GeC₃O₈ (C2) by MACE-MPA-0 (machine-learned potential) (remark: without LO-TO splitting) → highest zone-center phonon frequency 1146 cm-1
ordered TiS₁.₅Se₀.₅, 2D sheet, -2% uniaxial strain along a shortest lattice vector by LDA → energy relative to the unstrained cell 3.471 meV/atom, uniaxial stress, positive in tension -1.336 N/m
ScGaO₃ (C2/m), -2.4% biaxial strain in the (010) plane by PBE → volume 11.8 Å³/atom
VZrSSe₃ (P3m1) by LDA (remark: doubtful: it includes the strain energy of another functional's geometry) → formation energy -1.05 eV/atom
Pb₄C₃Ge (Cm) by LDA (remark: doubtful: it includes the strain energy of another functional's geometry) → formation energy 0.83 eV/atom
TaBSi₂ (P3m1) by PBEsol → formation energy 0.04 eV/atom
Ca₃HfZr₂O₉ (Cmmm) by PBE → mean electron effective mass 0.55 m_e
TiO2 (Fd-3m), +1.5% biaxial strain in the (001) plane by Buckingham (force field) → volume 25.6 Å³/atom; vs expt.: unstrained TiO2 (P42/mnm): volume 10.41 Å³/atom (diffraction)
Ba₂TiRuO₆ (Amm2) by PBE → formation energy -2.46 eV/atom
ordered W₀.₂₅Mo₀.₇₅Se₂ (Pm) by LDA → density of states within about 0.4 eV of the Fermi level 0.299 states/eV per atom
InGaS₂Te (Imm2) by PBE0 → computed band gap 3.44 eV
AgAuS (Fddd), -1.2% biaxial strain in the (001) plane by PBEsol (remark: doubtful: the gap is so narrow that the bands may be crossed or inverted) → computed smallest direct gap 1.037 eV
BiNiO₃ (P4mm), at 6 GPa by r2SCAN → density of states within about 0.2 eV of the Fermi level 0.274 states/eV per atom
Ga2AlN3 (P3m1), P3m1 order with 17% unlike pairs by r2SCAN+rVV10 (remark: doubtful: it includes the strain energy of another functional's geometry) → formation energy -1.07 eV/atom
Pb₂FeTaO₆ (P4/mmm) by LDA (remark: not the ground state) → density of states within about 0.2 eV of the Fermi level 0.308 states/eV per atom, spin polarisation near the Fermi level -50.63 %, largest spin moment on one atom 2.847 μB; vs expt.: Pb2FeTaO6 (alloy, R3m): ordered moment 3.08 μB (for Fe, 10 K, neutron powder diffraction)
TiBr₂, 2D sheet, -1.2% uniaxial strain along a shortest lattice vector by r2SCAN → mean electron effective mass 1.14 m_e
SrAg2ZrSe4 (Cmm2), on the lattice of SrAg2ZrTe4 by PBE → lowest optical phonon at the zone centre (negative if imaginary) 39.59 cm⁻¹
ordered ZnS₀.₅Se₀.₅ (P3m1), +0.5% biaxial strain in the (0001) plane by r2SCAN → mean electron effective mass 0.17 m_e
Pt₃Ni₄Ge₃Si (P3m1), +1.6% biaxial strain in the (0001) plane by MACE-MPA-0 (machine-learned potential) → volume 14.5 Å³/atom
ordered Ge₀.₂Si₀.₈C (Cm), +4.5% biaxial strain in the (100) plane, other dimensions held by r2SCAN (remark: doubtful) → energy relative to the unstrained cell 50.97 meV/atom
SbI₃, 2D sheet, +0.8% biaxial strain in its plane by PBEsol → electron affinity 3.96 eV
TaAl (Pm3̄m) by PBEsol → density 10.55 g/cm³, mean distance to the nearest neighbour 2.770 Å, lattice constant a 3.198 Å, shortest distance from Al to another atom 2.770 Å
cubic WO₃ by WC → computed smallest direct gap 1.600 eV; vs expt.: WO3 (P21/c): smallest direct gap 3.5 eV (direct optical gap, photoelectrochemical)
cubic RbPbBr₃ (Pm3̄m) by PBE → mean electron effective mass 0.22 m_e